DFT results

HfGeO4 [P-4m2, No. 115] by SevenNet-l3i5 (machine-learned potential) => average volume per atom 10.8 Å³/atom [measured: HfGeO4 (I41/a): volume 10.34 Å³/atom (diffraction)]
SnMoSe4, nanosheet, +2.4% uniaxial strain in its plane, at right angles to a shortest lattice vector by DFT-PBE => work function 5.29 eV
ordered Sn0.5Ge0.5 [P63/mmc, No. 194] by DFT-PBE => average volume per atom 25.0 Å³/atom
ZrMn4Si2 [P42/mnm, No. 136] by DFT-PBE => lattice constant a 6.851 Å, unit-cell parameter c 3.835 Å
HfSnS3O [Cm, No. 8] by DFT (r2SCAN) => lattice constant a 8.113 Å, unit-cell edge length b 8.478 Å, unit-cell parameter c 7.304 Å, ρ_calc 5.430 g/cc, ⟨dNN⟩ 2.236 Å, ∠(a, c) of the conventional cell 94.61 deg
CSi5 [C2/m, No. 12] by PET-OMat-S (machine-learned potential) => average volume per atom 16.8 Å³/atom
ordered Sn0.25Ge0.75Te [C2/m, No. 12], -2.4% uniaxial strain along [100] by PBE0 (remark: doubtful: the k-points may have missed a band edge, or a crossing of bands) => calculated direct band gap 0.502 eV
wurtzite-stannite Cu2CdGeS4 [Pmn21] by MACE-MPA-0+D3(BJ) (machine-learned potential) => average volume per atom 19.5 Å³/atom [measured: volume 19.85 Å³/atom (diffraction)]
Hf3Ti4N7 [R-3m, No. 166], at 16 GPa by AM05 => DOS near EF (about ±0.4 eV) 0.347 states/eV per atom
LuSc3Ga2Al2O12 [R3], +1.2% uniaxial strain along [0001] by DFT-PBE (remark: without LO-TO splitting) => highest-frequency Γ mode without LO–TO splitting 679 cm^-1
In2Ga2PSb3 [Amm2, No. 38], +2.4% biaxial strain in the (001) plane by DFT-PBEsol => average volume per atom 29.8 Å³/atom
MnPTe3, nanosheet by hybrid DFT (HSE06) => maximum local spin moment 1.244 Bohr magnetons
Ba2CaV3O9 [C2/m] by PBE+U => maximum local spin moment 1.050 Bohr magnetons
fcc Pd, -3% biaxial strain in the (001) plane, other dimensions held by DFT (r2SCAN) => DOS near EF (about ±0.2 eV) 1.899 states/eV per atom, Fermi velocity averaged over the Fermi surface 3.149 10⁵ m/s, strain energy per atom 35.80 meV per atom, average in-plane normal stress (+ tensile, − compressive) -14.10 GPa
HfZrN2 [Pmma], -3.6% biaxial strain in the (010) plane by DFT (r2SCAN) => calculated Eg 0.00 eV
PbSrZr2O6 [P4/mmm, No. 123], at 9 GPa by DFT-PBE => average volume per atom 13.9 Å³/atom
ScAl2Sb3 [P-6m2, No. 187] by DFT-PBE => ρ_calc 5.267 g/cc, ⟨dNN⟩ 2.874 Å, lattice constant a 4.140 Å, unit-cell parameter c 9.861 Å, mean distance between the antimony site and the 6 closest atoms 2.902 Å
Rb4PtPdC4 [P-3m1, No. 164] by PET-OMat-S (machine-learned potential) => enthalpy of formation -0.08 eV/atom
ordered Sc0.5In0.5N [Cm, No. 8] by DFT-PBE => lattice constant a 12.64 Å, unit-cell edge length b 3.573 Å, unit-cell parameter c 6.158 Å, ρ_calc 5.103 g/cc, ⟨dNN⟩ 2.129 Å, ∠(a, c) of the conventional cell 118.5 deg
α-CsPbI3 [Pm-3m] by DFT-PBEsol => calculated direct band gap 1.147 eV
ScAlO3 [R3c, No. 161] by B3LYP => calculated Eg 6.81 eV
Ga3Se2S, nanosheet by PBE+D4 => electron affinity 3.99 eV
Na2MnCoAs2 [P-4m2, No. 115] by MACE-MPA-0 (machine-learned potential) => K0 31 GPa
ordered Sn0.75Ge0.25O2 [Cmmm, No. 65], -1% uniaxial strain along [001] by HSE06@PBE => calculated Eg 2.41 eV